## ytterbium-doped wurtzite AlN (4.17% of cation sites), stress-free, one quasi-random Al46Yb2N48 cell
r2SCAN+rVV10 results
remark: not checked against measurements
lattice constant a: 3.130 Å
lattice constant c: 4.998 Å

## tetragonal Nb₃Be₂ (P4/mbm)
RPBE results
lattice constant a: 6.5536 Å
lattice constant c: 3.3864 Å
experiment: a = 6.49, c = 3.35 Å (D5a)

## WGe2 (Pnma), axes b < a < c
r²SCAN results
lattice constant a: 6.379 Å
lattice constant b: 3.465 Å
lattice constant c: 8.539 Å
experiment: a = 6.399, b = 3.445, c = 8.544 Å (ICSD cell quoted in a database entry, on the paper's own axes)

## perovskite phase of SrTiO₃, (111) film clamped to the lattice of SrRuO3, space group C2/c, pseudocubic axes a ≤ b ≤ c
DFT-LDA results
remark: not checked against measurements; its symmetry isn't settled
lattice constant a: 3.855 Å
lattice constant b: 3.857 Å
lattice constant c: 3.857 Å
volume per formula unit: 57.35 Å³
mean bond angle at the anions that join octahedra: 170.5 degrees
largest deviation of a cell angle from 90°: 0.2 degrees

## rutile cell of 8 TiO₂ formula units with substitution of 1 Al for Ti and 1 F for O, lowest arrangement found, (101) film clamped to the lattice of IrO2, space group P1, the ideal rutile cell's axes
r2SCAN+rVV10 results
remark: not checked against measurements; for one orientation of the dopants
lattice constant a: 4.621 Å
lattice constant b: 4.474 Å
lattice constant c: 2.951 Å
volume per formula unit: 30.50 Å³
largest deviation of a cell angle from 90°: 0.8 degrees

## beta-tungsten monoboride (Cmcm)
r²SCAN results
lattice constant a: 3.1614 Å
lattice constant b: 8.4582 Å
lattice constant c: 3.0951 Å
experiment: a = 3.135, b = 8.454, c = 3.066 Å (on the paper's own axes)

## Cr-doped layered hexagonal AlN (16.7% of cation sites, layers held flat), stress-free, one quasi-random Al40Cr8N48 cell
DFT-LDA results
remark: not checked against measurements; an electronic state is unsure
lattice constant a: 3.299 Å
lattice constant c: 4.073 Å

## cubic Au₃Cd (Pm3̄m)
GGA-PBEsol results
lattice constant a: 4.1203 Å